Simulation summary

V2Pd5Rh (I4/mmm); PBEsol; formation energy: -0.24 eV per atom
K2SrSnTe4 (I-42m), +1.5% strain along [100], no Poisson relaxation; LDA; energy relative to the unstrained cell: 0.812 meV/atom; uniaxial stress, positive in tension: 0.530 GPa
Ca2Ta2O7 (Fd-3m), -1.5% uniaxial strain along [111]; PET-OMat-S (machine-learned potential); volume: 13.2 Å³ per atom [observed: unstrained Ca2Ta2O7 (Fd-3m): volume = 12.67 Å³/atom (diffraction)]
TaVMoRu (P4mm), +1% biaxial strain parallel to (100); r2SCAN; density of states within about 0.2 eV of the Fermi level: 0.387 states/eV per atom; mean Fermi velocity: 3.890 10⁵ m/s; energy relative to the unstrained cell: 4.816 meV/atom; mean in-plane stress, positive in tension: 4.975 GPa
Ta8MnMo (P-1); r2SCAN; calculated band gap: 0.00 eV
Ta2Co (I4/mcm); HSE06 (remark: doubtful: it includes the strain energy of another functional's geometry); formation energy: -0.05 eV per atom
Ga2AlAs3 (P3m1); r2SCAN (remark: without LO-TO splitting); highest zone-center phonon frequency: 383 cm⁻¹
BaAuSi2Ge (I4mm); r2SCAN; calculated band gap: 0.00 eV
BaAg2O2 (I41/amd); MACE-MPA-0 (machine-learned potential); highest zone-centre vibration of the computed cell: 492.5 cm⁻¹
MgSn2HgS4 (P2/m); PET-OMAD-S (machine-learned potential); bulk modulus: 65 GPa
MoSi3C4 (P3m1); PBEsol; elastic constant C33: 511.8 GPa; elastic constant C44: 108.4 GPa; Poisson's ratio (Hill average): 0.238; longitudinal speed of sound in a polycrystal: 9.767 km/s; transverse speed of sound in a polycrystal: 5.724 km/s; elastic Debye temperature: 852.1 K
PbCdS2 (R-3m); PBEsol; volume: 22.5 Å³ per atom
Al4Se3SCl4 (P3m1); rSCAN (remark: doubtful); hole mass (harmonic mean over directions): 0.815 m_e
Ca4TeO3 (Pm-3m); HSE06 (remark: doubtful: it includes the strain energy of another functional's geometry); energy of mixing from CaO and CaTe in the Fm-3m structure: 716.7 meV/atom
In3Al2P2As3 (R3m), +0.5% biaxial strain parallel to (0001); r2SCAN; volume: 25.3 Å³ per atom
In2GaAlSb4 (I-4); r2SCAN+SOC; calculated band gap: 0.38 eV
RbLiBr2 (Immm), 6 GPa; r2SCAN+D3(BJ)-ATM; volume: 25.1 Å³ per atom [observed: RbLiBr2 (Cmcm) at ambient pressure: volume = 31.56 Å³/atom (diffraction)]
Na2SbInTe4 (P2/m); PBEsol; shear modulus (Hill average): 17.03 GPa; Young's modulus (Hill average): 43.25 GPa; Poisson's ratio (Hill average): 0.270; longitudinal speed of sound in a polycrystal: 3.149 km/s; transverse speed of sound in a polycrystal: 1.768 km/s; elastic Debye temperature: 188.1 K
Al2TeSe (C2); r2SCAN+rVV10 (remark: doubtful: it includes the strain energy of another functional's geometry); energy of mixing from AlTe and AlSe in the Fm-3m structure: 18.27 meV/atom
ZnGaAlS2O2 (C2); HISS; bulk modulus: 77 GPa
SrLaCu2P2 (P-3m1), using the SrLaPt2P2 cell parameters; SOGGA; density of states within about 0.2 eV of the Fermi level: 0.364 states/eV per atom
lutetium monosilicide (Cmcm), using the ScSi cell parameters; r2SCAN; resistivity at 300 K: 15.6 μΩ cm [observed: unstrained LuSi (Cmcm): resistivity = 77 μΩ cm (298 K)]
In5P2As3 (I-4m2); MACE-MPA-0 (machine-learned potential) (remark: without LO-TO splitting); highest zone-center phonon frequency: 310 cm⁻¹
YTi3 (Cmcm), using the ScTi3 cell parameters; PBEsol; resistivity at 300 K: 60.5 μΩ cm